Simulation summary

MnScThO5 [P-1] by r2SCAN+U => volume 12.4 Å³/atom
RuCoSr6Si [No. 11] by r2SCAN meta-GGA => volume 40.8 Å³/atom
NbGaCoO6 [No. 149] by r2SCAN+U => volume 9.9 Å³/atom
BaMnPd6 [Fm-3m] by r2SCAN meta-GGA => volume 17.3 Å³/atom
Nb3C [No. 62] by r2SCAN meta-GGA => volume 14.6 Å³/atom
SrBi2O4 [C2] by optB86b-vdW => volume 18.6 Å³/atom
FeHoC2 [No. 38] by r2SCAN meta-GGA => volume 12.1 Å³/atom
Au2CSe [No. 1] by r2SCAN+rVV10 => volume 18.0 Å³/atom
Fe3O2F4 [No. 136] by r2SCAN meta-GGA => volume 11.1 Å³/atom
InNbO3 [Pm-3m] by r2SCAN meta-GGA => volume 13.2 Å³/atom
CsLiMg3Co8Si16O40F8 [C2] by r2SCAN+U+rVV10 => volume 12.7 Å³/atom
Ac8Ru4O19 [P-4] by DFT (PBEsol) => volume 15.9 Å³/atom
VAl2MnSe5 [No. 6] by r2SCAN meta-GGA => volume 23.1 Å³/atom
Al4IrRe [No. 22] by r2SCAN meta-GGA => volume 14.1 Å³/atom
GeRuO4 [I41md] by r2SCAN meta-GGA => volume 10.0 Å³/atom
wurtzite BP by r2SCAN meta-GGA => volume 11.7 Å³/atom [experiment: BP (F-43m): volume 11.77 Å³/atom (diffraction)]